Computed values

Crystal; Symmetry; Case; measured; Theory; Result
CaMg(CO3)2; No. 118; -; CaMg(CO3)2 (R-3): volume 10.65 Å³/atom (diffraction); r2SCAN meta-GGA; volume 12.1 Å³ per atom
Ca2YAgAsBr5; P-3m1; species: O2; -; r2SCAN+rVV10; "energy given off on taking up O2 9.04 eV per molecule; mass that the first step takes up as O2 2.1 %"